DFT results

compound; symmetry; system; method; remark; result; measured
ilmenite-type ZnSnO3; R-3; -; DFT-HSE06; -; V/N 11 Å³ per atom; -
RhFeMnGe; F-43m; -0.8% biaxial strain parallel to (111); DFT-r2SCAN; -; mean biaxial stress (tension positive) -3.205 GPa; -
W5Cr2; C2/m; +2.4% biaxial strain parallel to (010); AM05; -; DOS within ~0.2 eV of EF 0.569 states/eV per atom; -
InMnHf2; P4/mmm; -; AM05; -; θD from the mean sound velocity 263.8 K; -
Sb2InSn; P4/mmm; -1% biaxial strain parallel to (001); PBEsol+D3(BJ)-ATM+SOC; -; V/N 26 Å³ per atom; -
Mn3Co4Pb; P4/mmm; -; SevenNet-l3i5 (machine-learned potential); doubtful: it relaxed to a cell whose proportions differ from the given one's by over 8%; V/N 13 Å³ per atom; -
Eu2PBr; R-3m; -; DFT-PBEsol; -; "lattice constant a 4.195 Å; lattice parameter c 20.90 Å; mass per unit volume 6.489 g/cc; mean nearest-neighbour (NN) spacing 2.924 Å; shortest Br nearest-neighbour distance 3.117 Å; longest Br bond length in the first coordination shell 3.117 Å"; a = 4.385, c = 21.9 Å (diffraction)
cubic SrSnO3; Pm-3m; -; HSE03; -; calculated band gap 2.9 eV; SrSnO3 (Pnma): band gap 4.0 eV (approximate value)
SiBiSe3; R-3; -; r2SCAN+D3(BJ); -; ΔEf -0.5 eV atom⁻¹; -
Ir6NbTi5; Immm; -; DFT-PBEsol; -; bulk modulus 255 GPa; -
FeCo2Al3; I4/mmm; I4/mmm order with 67% unlike pairs; DFT-r2SCAN; -; "aggregate compressional wave velocity VP 7.917 km/s; shear sound speed (polycrystalline) 4.805 km/s; θD from the mean sound velocity 704.2 K"; -
ordered SnS0.75Te0.25; C2/m; constrained to the Ge4S3Te lattice; DFT-PBEsol; -; calculated band gap 0.0 eV; -
CeFe2In3; P6/mmm; -; DFT-PBEsol; doubtful; "DOS within ~0.4 eV of EF 1.927 states/eV per atom; maximum local spin moment 2.310 μ_B"; -
CdK2SiTe4; I-42m; +3% biaxial strain in (110), no Poisson relaxation; DFT-HSE06; -; "mean nearest-neighbour (NN) spacing 2.869 Å; shortest Cd nearest-neighbour distance 2.906 Å; longest Cd bond length in the first coordination shell 2.913 Å"; -
MnCaBaO4; I4mm; uniaxial strain ∥ [001]: +1.5%; DFT-HSE06; -; maximum local spin moment 2.703 μ_B; -
VCrPt6; P4/mmm; -; DFT-PBEsol; without LO-TO splitting; highest Γ-point phonon frequency 218 cm-1; -
InAu5; P-62m; -; SevenNet-l3i5 (machine-learned potential); -; V/N 19 Å³ per atom; -
monoclinic benzene (C6H6); P21/c; -; HSE06+D3; doubtful: two programs disagree under rVV10; V/N 10 Å³ per atom; volume 9.30 Å³/atom (298 K, diffraction)
AgNaSc2Te4; Ima2; -; DFT-r2SCAN; -; ΔEf -1.1 eV atom⁻¹; -
Ga2In4Se5S; P3m1; pressure: 2 GPa; HSE06+D3; -; "lattice constant a 3.854 Å; lattice parameter c 24.05 Å; mass per unit volume 5.506 g/cc; mean nearest-neighbour (NN) spacing 2.540 Å; shortest In nearest-neighbour distance 2.501 Å; longest In bond length in the first coordination shell 2.751 Å"; -
C10H4Br2N4S4; P21/c; -; r2SCAN+D3(BJ); -; V/N 15 Å³ per atom; volume 15.41 Å³/atom (296 K, diffraction)
Zr2MnIr2RuAl2; P-4m2; -; HSE03; -; "DOS within ~0.2 eV of EF 0.326 states/eV per atom; near-EF spin polarization -30.18 %; maximum local spin moment 4.366 μ_B"; -
FePtNi4; Cmmm; +4.5% biaxial strain in the (100) plane, other dimensions held; SevenNet-0 (machine-learned potential); -; "strain energy per atom 55.15 meV per atom; mean biaxial stress (tension positive) 15.58 GPa"; -
Sn5C3Ge2; P3m1; applied [1-100]–[11-20] shear of +3.38%; DFT-PBEsol; -; "mean nearest-neighbour (NN) spacing 2.278 Å; shortest Sn nearest-neighbour distance 2.191 Å; longest Sn bond length in the first coordination shell 2.306 Å"; -
Ni5Cd; P-62m; -; MS-PBEl; -; "DOS within ~0.2 eV of EF 1.187 states/eV per atom; near-EF spin polarization -68.45 %; maximum local spin moment 0.642 μ_B"; -
HfZrTi6N8; Fmmm; +4.5% shear strain between [100] and [010]; DFT-r2SCAN; -; "DOS within ~0.4 eV of EF 0.396 states/eV per atom; strain energy per atom 10.54 meV per atom; shear stress τ 7.379 GPa"; -
Sc2TlRbSe4; P-6m2; -; DFT-HSE06; -; "elastic stiffness coefficient c33 85.41 GPa; elastic stiffness coefficient c44 24.29 GPa; Poisson's ratio (Voigt–Reuss–Hill average) 0.254; aggregate compressional wave velocity VP 3.829 km/s; shear sound speed (polycrystalline) 2.200 km/s; θD from the mean sound velocity 242.9 K"; -
Al2AuCo2IrMn2; Imma; -; SevenNet-l3i5 (machine-learned potential); doubtful: it relaxed to a cell whose proportions differ from the given one's by over 8%; "G_VRH 46.13 GPa; VRH Young's modulus 127.5 GPa; Poisson's ratio (Voigt–Reuss–Hill average) 0.382; aggregate compressional wave velocity VP 4.855 km/s; shear sound speed (polycrystalline) 2.124 km/s; θD from the mean sound velocity 299.0 K"; -
hexagonal La2O3; P-3m1; +1% uniaxial strain along [11-20]; DFT-PBEsol; -; "softest optical mode frequency at q = 0 (negative if unstable) 103.7 cm-1; mean clamped-ion dielectric constant 4.875; directionally averaged long-wavelength refractive index 2.208"; unstrained La2O3 (P-3m1): electronic permittivity 4 (refractive index squared), refractive index 2
Ni4Hf8As3P; Cm; +1.5% biaxial strain parallel to (001); DFT-HSE06; -; calculated band gap 0.0 eV; -
Ca3As2; P63/mmc; -; DFT-r2SCAN; -; conduction-band effective mass 0.25 m_0; -
WBaPO6; P312; -; DFT-PBEsol; -; V/N 14 Å³ per atom; -